cubic calcium fluoride, -3% (001) biaxial strain; LDA; hole effective mass mh* harmonically averaged over directions 1.728 m_e
B1 sodium bromide; PBEsol+D3(BJ); volume per atom 25 A^3/atom [experiment: volume 26.65 Å³/atom (305 K, diffraction)]
TaVN2 in #187; PBEsol; formation energy -1.3 eV per atom
HfZrGeSi in #123; MACE-MPA-0 (machine-learned potential); softest optical mode frequency at q = 0 (negative if unstable) 79.06 cm^-1